Calculated properties

monoclinic CuGaSiO4 in #9
functional: HSE06+D4
computed lowest direct bandgap: 2.251 eV

cubic ZrO2 in Fm-3m, at 6 GPa
functional: PBE0
computed lowest direct bandgap: 6.242 eV
observed: ZrO2 (monoclinic, P21/c) at ambient pressure: smallest direct gap 5.3 eV (electron energy loss spectroscopy)

rhombohedral Mg2TiGeO6 in #146, at 20 GPa
functional: PBE
computed lowest direct bandgap: 3.609 eV

orthorhombic B3P2As in #36
functional: r²SCAN
computed lowest direct bandgap: 1.501 eV

zirconium(IV) selenide, atomically thin sheet
functional: GFN1-xTB (tight binding)
computed lowest direct bandgap: 0.681 eV

monoclinic TaVO5 in #6
functional: GW (G0W0 from PBE)
computed lowest direct bandgap: 2.630 eV

arsenic(III) telluride, atomically thin sheet, +0.75% uniaxial strain along a shortest lattice vector
functional: HSE06
computed lowest direct bandgap: 1.221 eV

trigonal Cu2InGaO4 in #164
functional: HSEsol
computed lowest direct bandgap: 2.954 eV

CuAu-ordered Ga0.5Al0.5N in #115
functional: HSE03
computed lowest direct bandgap: 3.954 eV

Ca2ScNbO6 in P4/mmm, on the lattice of Pb2ScNbO6
functional: PBE0
computed lowest direct bandgap: 3.495 eV

tetragonal BaCaW2O8 in #82, on the lattice of BaSrW2O8
functional: PBEsol
computed lowest direct bandgap: 4.204 eV

tetragonal YBi2O4Cl in #123, +2.25% uniaxial strain along [001]
functional: LDA
computed lowest direct bandgap: 1.682 eV